formula	symmetry	method	cell volume per atom [Å^3/atom]	observed
Rb2Hg2PdCl8	C2/m	r2SCAN+rVV10	26.9	volume 27.85 Å³/atom (diffraction)